Zr2VN3 [#164], in the Zr2NbN3 lattice / MS2 / magnetic moment per atom 0.3 μB per atom
ordered AuCl0.5Br0.5 [#156] / hybrid DFT (HSE06) / calculated smallest direct gap 1.112 eV
Li3Bi (lithium bismuthide) [#194], ε_[0001] = -1.6%, uniaxial / DFT (PBE) (remark: doubtful) / average ε∞ 10.14 / directionally averaged long-wavelength refractive index 3.184
Sn2GeSi [P3m1] / LAK / atomic volume 29 Å3/atom
PdMg2 [Fm-3m] / PET-MAD-S 1.6 (machine-learned potential) / atomic volume 21 Å3/atom
CSi7 [#215] / DFT (PBEsol) / electronic density of states near the Fermi level (within about 0.2 eV) 0.067 states/eV per atom / G_VRH 70.05 GPa / modulus of elasticity (Hill average) 173.4 GPa / elastic tensor component C11 180.7 GPa / elastic tensor component C12 74.90 GPa / elastic tensor component C44 84.52 GPa
Be2Hf2AlSb [#187], under biaxial strain of +0.8% in the (0001) plane / DFT (LDA) / atomic volume 16 Å3/atom
Cu3Au-type TiZn3, in the TiPd3 lattice / optB88-vdW / electronic density of states near the Fermi level (within about 0.2 eV) 0.828 states/eV per atom / ⟨vF⟩ 3.414 10⁵ m/s / G_VRH 54.92 GPa / modulus of elasticity (Hill average) 140.9 GPa / elastic tensor component C11 145.2 GPa / elastic tensor component C12 89.28 GPa
InAlO3 [#155] / HSE06@PBE / calculated Eg 4.2 eV
InGa2As3 [#44] / DFT (r2SCAN) / calculated Eg 0.5 eV
BC8 silicon, under biaxial strain of +1% in the (001) plane / SCC-DFTB (tight binding) / atomic volume 19 Å3/atom [experimental value: unstrained Si (Ia-3): volume = 18.26 Å³/atom (diffraction)]
La2CoMnO6 (lanthanum cobalt manganite) [#225] / AM05 (remark: doubtful) / electronic density of states near the Fermi level (within about 0.2 eV) 0.204 states/eV per atom / spin polarisation of the electronic states near the Fermi level 8.57 %
RuCo2PtSi8 [#160], under biaxial strain of -2% in the (0001) plane / SevenNet-0 (machine-learned potential) / atomic volume 14 Å3/atom
Ta2W3CN4 [#187], under biaxial strain of -2% in the (11-20) plane / PET-OMat-S (machine-learned potential) / atomic volume 10 Å3/atom
antiperovskite Sc3InC [#221] / DFT (PBEsol) (remark: doubtful) / electronic density of states near the Fermi level (within about 0.2 eV) 0.153 states/eV per atom
FeCoB2 [#31] / DFT (PBEsol) / electronic density of states near the Fermi level (within about 0.2 eV) 0.622 states/eV per atom / spin polarisation of the electronic states near the Fermi level -67.79 % / maximum local spin moment 1.135 μB